Calculated properties

| crystal | space group | case | measured | functional | atomic volume [Å3/atom] |
|---|---|---|---|---|---|
| monoclinic Sn2Pb2Te2SSe | #8 | - | - | PET-OMAD-S (machine-learned potential) | 29.0 |
| monoclinic ordered Hf0.5Ti0.5S3 | #6 | - | - | rVV10 | 20.1 |
| monoclinic strontium metaphosphate | #12 | - | SrP2O6 (P21/c): volume 13.76 Å³/atom (diffraction) | PET-MAD-S 1.6 (machine-learned potential) | 11.1 |
| HgTe | F-43m | -2.4% biaxial strain in the (001) plane | unstrained HgTe (F-43m): volume 34.01 Å³/atom (diffraction) | SOGGA | 33.6 |
| wurtzite MgSe | P63mc | -0.75% biaxial strain in the (11-20) plane | - | DFT (PBEsol) | 26.0 |
| rhombohedral MgCaS2 | #166 | - | - | mBEEF | 20.5 |
| monoclinic Ir3Si2 | #12 | - | - | DFT (PBEsol) | 14.0 |
| monoclinic TiWNbC3 | #8 | - | - | r2SCAN+SOC | 10.9 |
| cristobalite-type PNO | #24 | - | - | PET-OMAD-S (machine-learned potential) | 12.7 |
| tetragonal CuRh2Zr3 | #123 | - | - | r2SCAN+rVV10 | 17.3 |
| CsCl-type InPd | - | - | - | DFT (r2SCAN) | 17.5 |
| Pd4SnBi | F-43m | - | - | HISS | 18.3 |
| tetragonal NbMg4S5 | #87 | - | - | SG4 | 16.7 |
| MoBiAs | Cmc21 | - | - | HISS | 20.1 |
| rhombohedral GaYO3 | #167 | - | - | WC | 11.1 |
| rhombohedral In2YRbF6 | #146 | pressure: 3 GPa | - | DFT (PBEsol) | 18.1 |
| Zn4Se2STe | I-42m | - | - | MACE-MPA-0+D3(BJ) (machine-learned potential) | 23.2 |
| rhombohedral ordered Cd0.5Zn0.5S | #160 | uniaxially strained by -0.8% along [0001] | - | MACE-MPA-0 (machine-learned potential) | 23.1 |
| TaNb2W3 | P4/mmm | - | - | OFR2 | 16.6 |
| cubic ordered InAs0.25P0.75 | #221 | uniaxially strained by -2% along [110] | - | hybrid DFT (HSE06) | 21.0 |
| tetragonal InTa3 | #123 | biaxial ε_∥ = -1.2%, (100) plane | - | DFT (PBEsol) | 18.2 |
| orthorhombic MoTaN2 | #31 | - | - | DFT (PBEsol) | 12.2 |
| tetragonal AgMgP | #129 | - | - | TM | 17.2 |
| orthorhombic CoFeMn2Y2Ge4 | #21 | - | - | MACE-MPA-0 (machine-learned potential) | 16.6 |